First-principles data

compound  space group  case  theory  remark  result  lab value
TaCl3  C2/m  -  HSE06  -  ΔE$_{f}$ -1.33 eV/atom  TaCl3 (phase not stated): formation enthalpy -1.4332 eV/atom (298 K)
defect chalcopyrite HgGa2Se4  I-4  -  rev-vdW-DF2  -  ΔE$_{f}$ -0.47 eV/atom  -
monoclinic Ti$_{4}$Sm$_{2}$BaO$_{12}$  Pm, no. 6  -  revPBE+D3  of the electrons alone, at long wavelengths  refractive index 2.45; Δn 0.0793  -
CuInTe2  I-42d  -  r2SCAN+D4  -  V/N 29.9 Å^3/atom  volume 29.33 Å³/atom (diffraction)
ferrosilite (FeSiO$_{3}$)  Pbca, no. 61  -  revPBE+D3  D3 may have made this false; it relaxed far from the starting structure  ΔE$_{f}$ -2.00 eV/atom  formation enthalpy -1195 kJ/mol (ferrosilite, 298 K)
chalcostibite CuSbS$_{2}$  Pnma, no. 62  -  BLYP  -  optical dielectric constant 12.4  -
orthorhombic FeLa$_{4}$Sb$_{2}$Se$_{10}$  Pbcm, no. 57  structure from r2SCAN with the rVV10 vdW correction  B3LYP  -  calculated energy gap 2.07 eV  -
tetragonal Ta$_{2}$Mn$_{3}$O$_{8}$  I4$_{1}$/a, no. 88  -  vdW-DF-cx  -  V/N 11.8 Å^3/atom  volume 11.81 Å³/atom (100 K, diffraction)
alpha-MoNa$_{2}$O$_{4}$  -  -  PBEsol  -  calculated E$_{g}$ (direct) 4.46 eV  optical gap 4.57 eV (absorption edge from [F(R)hv]^2 plot, UV-Vis diffuse reflectance)
hexagonal TaPbSe$_{2}$  P$\bar{6}$m2, no. 187  -  HSEsol  -  ΔE$_{f}$ -0.80 eV/atom  -
monoclinic Hg$_{3}$Tl$_{2}$S$_{4}$  C2/c, no. 15  -  optB86b-vdW  -  ΔE$_{f}$ -0.24 eV/atom  -
cubic In$_{3}$La  Pm$\bar{3}$m, no. 221  -  MS2  -  lattice constant a 4.718 Å  a = 4.732 Å
orthorhombic GaLaO$_{3}$  -  -  r2SCAN+rVV10  -  binding energy per atom relative to free atoms 6.21 eV/atom  -
calcite CaCO$_{3}$  -  -  r2SCAN+D4  -  calculated E$_{g}$ (direct) 5.91 eV  -
hcp Ru  P63/mmc  -  AM05  -  incompressibility 353 GPa  bulk modulus 327.1 GPa
C40 NbSi2  P6222  -  optB88-vdW  -  V/N 14.9 Å^3/atom  volume 14.60 Å³/atom (diffraction)
cubic BeTe  F$\bar{4}$3m, no. 216  -  SCAN  -  lattice constant a 5.646 Å  a = 5.626 Å (sphalerite, 298 K)
orthorhombic ZnEr$_{2}$BaO$_{5}$  Pnma, no. 62  -  PBEsol  -  lattice constant a 12.151 Å; b-axis length 5.630 Å; c 6.964 Å  a = 7.045, b = 12.298, c = 5.694 Å (orthorhombic green phase (BaY2CuO5 type), (Pbnm setting, x-ray powder Rietveld refinement, on the paper's own axes)
hexagonal Co$_{3}$V  P6$_{3}$/mmc, no. 194  -  revPBE+D3  -  site-resolved spin magnetic moment of V 0.00 μ_B; site-resolved spin magnetic moment of Co 0.00 μ_B  -
spinel Cr$_{2}$MnS$_{4}$  Fd$\bar{3}$m, no. 227  -  PBE+U  -  lattice constant a 10.272 Å  a = 10.07 Å (spinel)
Sr2(VO)3(SeO3)5  Pnma  -  LDA  -  V/N 13.3 Å^3/atom  volume 14.57 Å³/atom (293 K, diffraction)
tetragonal VYbO$_{4}$  I4$_{1}$/amd, no. 141  -  PBE+D3  the same as without the splitting, since it is a metal in PBE+D3  maximum Gamma-point phonon wavenumber with the LO-TO correction 883 cm-1  -
matlockite-type BiOI  -  -  r2SCAN+D4  the highest of several in any direction  longitudinal optical phonon frequency at the Γ point 496 cm-1  -
CeRhIn5  P4/mmm  -  HSE06+D3  -  V/N 22.3 Å^3/atom  -